Computed values

cubic Al1 Co1 Mn2 (F4̄3m), +1% [001] uniaxial strain, lateral dimensions fixed by DFT (PBEsol) (remark: doubtful) -> theoretical energy band gap 0.0 eV
orthorhombic As2 Ca1 (Cmcm) by rVV10 -> theoretical energy band gap 0.0 eV
orthorhombic Ag2 Pt1 Zr1 (Cmcm), in the ZrPtPd₂ lattice by DFT-LDA -> theoretical energy band gap 0.0 eV
orthorhombic Ba1 Ge3 Sn1 Sr3 (Pmm2) by HISS -> theoretical energy band gap 0.0 eV
MnCoZn4 (P4/mmm), -3% uniaxial strain along [100], other dimensions held by DFT (PBEsol) -> theoretical energy band gap 0.0 eV
trigonal Br3 Cs2 Rb1 (P3̄m1) by sX-LDA -> theoretical energy band gap 4.8 eV
monoclinic Mo1 Nb1 (C2/m) by DFT (PBEsol) -> theoretical energy band gap 0.0 eV
α-quartz SiO₂ (P3₂21), at a pressure of 1.5 GPa by M06-SX -> theoretical energy band gap 8.4 eV [expt.: SiO2 (quartz, P3121) at ambient pressure: band gap = 9.0 eV (approximate)]
hexagonal In1 S2 Sc1 (P6₃/mmc), under biaxial strain of -4.5% in the (0001) plane by N12 -> theoretical energy band gap 0.3 eV
monoclinic Co1 Fe2 Pt3 (P2/m) by HSE06 hybrid DFT -> theoretical energy band gap 0.0 eV
tetragonal Au2 Ge1 Mn1 S4 (I4̄) by HSE06 hybrid DFT -> theoretical energy band gap 1.3 eV
orthorhombic Ge1 Si1 (Pnnm) by evGW@r²SCAN -> theoretical energy band gap 1.0 eV [expt.: Si0.5Ge0.5 (alloy, amorphous): optical gap = 1.43 eV (film, hydrogenated a-Si,Ge:H, about 50 at.% Ge, magnetron sputtered, Tauc plot)]
CrPbS2 (R-3m) by HSE06 hybrid DFT -> theoretical energy band gap 0.0 eV
rhombohedral H1 Se2 Ta1 (R3m) by rVV10 -> theoretical energy band gap 1.5 eV
trigonal N5 Nb2 V1 Zr2 (P3m1) by HISS -> theoretical energy band gap 0.0 eV
cubic Mo1 Zn4 Zr1 (F4̄3m), under biaxial strain of +1% in the (111) plane by HSEsol -> theoretical energy band gap 0.0 eV
orthorhombic Al1 Au2 Sn1 Sr1 (Imm2) by r²SCAN+rVV10 -> theoretical energy band gap 0.0 eV
hexagonal Au1 Hf4 N2 Sn1 (P6̄m2) by r2SCAN meta-GGA -> theoretical energy band gap 0.0 eV
monoclinic Al1 B1 N2 (Pm), under biaxial strain of +1.5% in the (100) plane by HSEsol -> theoretical energy band gap 2.5 eV
rhombohedral Ba2 Bi2 Br2 Ca1 Sr1 (R3m) by DFT-LDA -> theoretical energy band gap 1.5 eV
hexagonal K1 O2 Y1 (P6₃/mmc) by RS-DDH -> theoretical energy band gap 6.7 eV
tetragonal Cu1 Gd1 Ge2 Mn1 (I4̄m2), under biaxial strain of -3.6% in the (100) plane by HISS -> theoretical energy band gap 0.0 eV
monoclinic Li1 Na2 S2 Se2 V1 (P2) by vdW-DF2 -> theoretical energy band gap 1.5 eV
monoclinic Pd1 Pt1 Se4 (C2/m), under biaxial strain of -1.5% in the (100) plane by HISS -> theoretical energy band gap 0.0 eV
TiMo (I4/mmm) by HISS -> theoretical energy band gap 0.0 eV
Mg2SiO4 (Cmc21), at 15 GPa by HSE06 hybrid DFT -> theoretical energy band gap 7.6 eV [expt.: Mg2SiO4 (forsterite, Pnma) at ambient pressure: band gap = 8.7 eV (300 K, normal-incidence specular reflectance)]
tetragonal Ge2 Si1 (I4₁/amd) by HSE06 hybrid DFT -> theoretical energy band gap 1.1 eV
monoclinic Cd1 Te1 (Cm) by HSE06 hybrid DFT -> theoretical energy band gap 1.5 eV [expt.: Cd1 Te1 (cubic, F-43m): band gap = 1.45 eV]
orthorhombic B4 Hf1 Y1 (Pmmm) by HSE06 hybrid DFT -> theoretical energy band gap 0.0 eV
hexagonal Co6 Ga1 Sn4 Zn1 (P6/mmm) by HSE12s -> theoretical energy band gap 0.0 eV
ZrS2 (Pbca) by HSE06 hybrid DFT -> theoretical energy band gap 1.9 eV [expt.: ZrS2 (1T octahedral layered, P-3m1): band gap = 1.68 eV]
monoclinic As1 Ba1 O6 Sb1 Sr1 (Cm) by HSE06 hybrid DFT -> theoretical energy band gap 1.9 eV